MgMnPt2N (P4/mmm) by MACE-MPA-0 (machine-learned potential) (remark: not the ground state) → ΔE$_f$ -0.23 eV/atom
Sr8AuN4 (R-3m), under +2.4% shear between [11-20] and [0001] by DFT (PBEsol) → theoretical energy band gap 0.00 eV
PtPd$_7$ (Cmmm), +1.5% uniaxial strain parallel to [001] by DFT (PBEsol) → density of states within about 0.2 eV of the Fermi energy 2.085 states/eV per atom, ΔE vs. the undeformed cell 0.870 meV per atom, uniaxial normal stress (compression negative) 1.533 GPa
Al$_4$S$_2$Se$_3$Te (Pm) by r2SCAN+D3(BJ) (remark: doubtful) → hole effective mass (harmonic mean over directions) 0.400 m_e
Ti$_4$CoCu$_3$ (I4mm) by EAM (force field) → elastic stiffness coefficient c$_{44}$ 75.94 GPa, Hill-averaged Poisson ratio 0.371, aggregate compressional wave velocity V$_P$ 4.978 km s⁻¹, polycrystalline transverse sound velocity 2.254 km s⁻¹, Θ$_D$ (elastic) 309.1 K
WSSe (P3m1), P3m1 ordering, 33% unlike pairs by r2SCAN+D3(BJ) → ΔE$_f$ -0.78 eV/atom
PdCu$_4$ (Immm) by HSEsol → cell volume per atom 12.1 Å³/atom [observed: PdCu4 (P42/m): volume 12.44 Å³/atom (diffraction)]
Hf2TiPtSe8 (P2/m), at 2 GPa by N12 (remark: doubtful: the average over energy may be far from the value at the Fermi level itself, and can even change the other way) → density of states within about 0.4 eV of the Fermi energy 0.263 states/eV per atom
Cu$_2$MnSiS$_3$Se (Cm) by optPBE-vdW → cell volume per atom 19.7 Å³/atom
In$_2$BNP$_2$ (Cm) by r2SCAN meta-GGA → density 5.121 g/cm³, average distance from each atom to its closest neighbor 1.936 Å, a-axis length 11.85 Å, unit cell dimension b 3.600 Å, c-axis lattice parameter 5.295 Å, angle between the a and c axes of the conventional cell 114.7 °
NbGeC2 (P3m1) by rev-vdW-DF2 → density of states within about 0.4 eV of the Fermi energy 0.331 states/eV per atom
Hg$_2$Cd$_5$S$_7$ (I$\bar{4}$m2) by DFT (PBEsol) → Θ$_D$ (elastic) 200.1 K
V$_2$OF$_5$ (C2), -1.2% biaxial strain parallel to (001) by r2SCAN meta-GGA → magnetic moment 0.38 Bohr magnetons per atom
ordered Hf$_{0.5}$Ti$_{2.5}$Si$_2$ (P4/m) by r2SCAN meta-GGA → cell volume per atom 15.6 Å³/atom
SnPtS$_4$ (I4$_1$md), constrained to the TiPtS$_4$ lattice by DFT (PBEsol) → density of states within about 0.4 eV of the Fermi energy 0.501 states/eV per atom
Mg$_3$AsCl$_3$ (Pm) by DFT (PBEsol) → cell volume per atom 28.4 Å³/atom
Fe3AlGe2 (P6/mmm), spins ferromagnetic by r2SCAN meta-GGA (remark: doubtful) → cell volume per atom 14.6 Å³/atom
NbMo$_2$O$_6$ (P4$_2$/mnm) by r2SCAN+rVV10 (remark: doubtful: it includes the strain energy of another functional's geometry) → ΔE$_f$ -2.30 eV/atom
AgCO$_3$ (R$\bar{3}$c), +3% biaxial strain parallel to (0001) by DFT-LDA → density of states within about 0.2 eV of the Fermi energy 0.482 states/eV per atom
WTi$_2$S$_6$ (C2/m) by r2SCAN+rVV10 → density 4.539 g/cm³, average distance from each atom to its closest neighbor 2.409 Å, a-axis length 15.27 Å, unit cell dimension b 3.326 Å, c-axis lattice parameter 7.165 Å, angle between the a and c axes of the conventional cell 108.4 °
Ga$_2$Te$_5$ (Cmc2$_1$) by rev-vdW-DF2 (remark: doubtful) → hole effective mass (harmonic mean over directions) 0.311 m_e
LiZn$_2$AlSe$_4$ (I$\bar{4}$) by DFT-LDA → cell volume per atom 21.7 Å³/atom
Ga2AlB2P5 (R3m) by DFT (PBEsol) → ΔE$_f$ -0.21 eV/atom
LaFe$_2$Ga (P6$_3$/mmc) by r2SCAN meta-GGA → B$_0$ 74 GPa
Co$_7$LiCu$_4$ (Pmm2) by DFT (PBEsol) → density 8.646 g/cm³, average distance from each atom to its closest neighbor 2.416 Å, a-axis length 2.462 Å, unit cell dimension b 7.460 Å, c-axis lattice parameter 7.043 Å, ⟨d$_{NN}$⟩ (Co site, 12-fold coordination) 2.468 Å
RhSn$_2$ (I4/mcm) by DFT (PBEsol) → cell volume per atom 19.4 Å³/atom [observed: volume 19.25 Å³/atom (diffraction)]
Ag4SeF2 (P21/m) by r2SCAN meta-GGA → ΔE$_f$ -0.71 eV/atom
Pb$_3$FeNb$_2$O$_9$ (P$\bar{3}$m1) by PET-OMat-S (machine-learned potential) (remark: without LO-TO splitting) → highest Γ-point phonon frequency 787 cm^-1
CdZn$_2$SeTe$_2$ (P3m1), +1.5% uniaxial strain parallel to [11$\bar{2}$0] by Stillinger-Weber (force field) → cell volume per atom 28.2 Å³/atom
ScPb$_2$TaO$_6$ (P4/mmm), external pressure of 4 GPa by DFT (PBEsol) → cell volume per atom 13.0 Å³/atom
MnFe$_3$Pt$_3$Ni (Pmm2) by r2SCAN meta-GGA → spin polarization around the Fermi energy -42.70 %, highest spin moment of any atom 3.763 μ_B
ScGaNb$_2$O$_8$ (P$\bar{1}$), +4.5% biaxial strain parallel to (010) by r2SCAN0 → theoretical direct band gap 5.437 eV